Simulation summary

formula & symmetry & theory & remark & result & experiment \\
\hline
Li2ZnGa2 & R-3m & r2SCAN, from the optical spectrum & - & plasma frequency of the conduction electrons 6.60 eV & - \\
Y6MoO12 & R-3 & r2SCAN, of the electrons alone, at long wavelengths & - & real part of the refractive index 2.110; Δn 0.057 & - \\
LiYS2 & R-3m & r2SCAN+rVV10 & - & calculated density 3.30 g/cm^3; decomposition energy ΔEd (compound minus competing phases) -51 meV atom⁻¹; cohesive energy 5.17 eV per atom & - \\
Ti5ON4 & I4/mmm & r²SCAN & - & ΔHf -2.07 eV per atom & - \\
Li2TiCl6 & C2/m & r2SCAN+rVV10 & - & wavenumber of the softest optical phonon 91 1/cm; top of the phonon spectrum at Γ with the LO–TO correction applied 437 1/cm; total width Δω of the hyperbolic spectral ranges 192 1/cm; lowest polar phonon frequency 119 1/cm & - \\
Na6BiTeF & Cmcm & r²SCAN & - & ε(0) 15.4 & - \\
CsScTe3 & P21/c & HSE06 & - & calculated minimum direct energy gap 1.71 eV & - \\
zinc-blende magnesium selenide & - & r2SCAN+rVV10 & - & ΔHf -1.45 eV per atom & MgSe (Fm-3m): formation enthalpy = -293 kJ/mol, or -1.52 eV/atom (powder, tabulated experimental enthalpy) \\
lead indium tantalate & R3 & DD-r2SCANH with spin-orbit coupling & - & lowest direct band-to-band transition energy minus band gap in DD-r2SCANH 0.00 eV & - \\
URhC2 & Pmmn & r²SCAN & - & ΔHf -0.17 eV per atom & - \\
LiPtSb & P63mc & r²SCAN & - & planar-surface αs 35 %; localized surface plasmon resonance quality factor −ε1/ε2 at 633 nm 0.78; optical reflectivity at a wavelength of 633 nm 62 %; visible light transmission (VLT) at 10 nm film thickness 42 %; reflectance contrast between polarisations at 633 nm 19 points; imaginary part of the interband dielectric function averaged over 800–2500 nm 25.4 & - \\
RbRuAs & P4/nmm & r²SCAN & - & r2SCAN plasma frequency 2.38 eV; line resistivity at 8 nm linewidth and 300 K (square cross-section, r2SCAN) 50.2 uOhm cm; electrical resistivity due to phonon scattering at 77 K, calculated with Ziman's formula and the r2SCAN functional 5.55 uOhm cm; r2SCAN relative temperature coefficient of the electron-phonon resistivity, d(ln ρ)/dT, at 300 K 0.36 % per K; Drude relaxation time at 300 K (r2SCAN) 24.8 fs; ratio of the largest to the smallest principal resistivity calculated with r2SCAN 3.6 & - \\
platinum(II) iodide & Pnnm & r2SCAN+D4 & - & calculated minimum direct energy gap 1.36 eV & - \\
Al2TaO4(PO4) & P2221 & r2SCAN+rVV10 & - & lowest optical phonon frequency at Γ -47 1/cm; top of the phonon spectrum at Γ with the LO–TO correction applied 1181 1/cm & - \\
ZrTi2Ga4 & I4/mmm & linear response in r2SCAN & - & λe-ph 0.44 & - \\
potassium fluorotitanate & P-3m1 & r2SCAN+rVV10 & - & calculated density 3.17 g/cm^3; decomposition energy ΔEd (compound minus competing phases) -65 meV atom⁻¹; cohesive energy 4.92 eV per atom & density = 3.012 g/cm³ (trigonal) \\
CrPSe3 & C2/m & r2SCAN+rVV10 & - & calculated density 4.78 g/cm^3; decomposition energy ΔEd (compound minus competing phases) 71 meV atom⁻¹; cohesive energy 3.48 eV per atom; D(EF) 0.36 per eV per atom & - \\
TlLaSnCl6 & P3 & r2SCAN+rVV10 & - & ΔHf -1.96 eV per atom & - \\
MgNb2CN2 & P-3m1 & a learned potential, at 300 K with vibrations, on a structure that the potential relaxed and DFT didn't & - & volume at 300 K from a machine-learned potential including vibrational effects 10.72 Å³ per atom & - \\
Ge3TeI2Br2 & C2 & r2SCAN+rVV10 & - & lowest optical phonon frequency at Γ 16 1/cm; top of the phonon spectrum at Γ with the LO–TO correction applied 206 1/cm; average frequency of the IR-active modes 60 1/cm & - \\
NaMgCl3 & R3c & r²SCAN & - & r2SCAN electronic dielectric constant 2.67 & - \\
Ca2Cu2Ga & Immm & r²SCAN & - & ρph(300 K) along the best-conducting direction (r2SCAN) 11.41 uOhm cm; ratio of the largest to the smallest principal resistivity calculated with r2SCAN 4.4; electrical resistivity due to phonon scattering at 77 K, calculated with Ziman's formula and the r2SCAN functional 3.52 uOhm cm; r2SCAN relative temperature coefficient of the electron-phonon resistivity, d(ln ρ)/dT, at 300 K 0.352 % per K; Drude relaxation time at 300 K (r2SCAN) 12.6 fs; r2SCAN plasma frequency 4.46 eV & - \\
CsYTe2 & P63/mmc & perturbation theory for the dielectric response (r2SCAN) & - & electronic dielectric constant used for the polaron calculation 5.85 & - \\
Ca2IrH5 & I4mm & r²SCAN & without LO-TO splitting & highest optical phonon frequency at Γ 2036 1/cm & - \\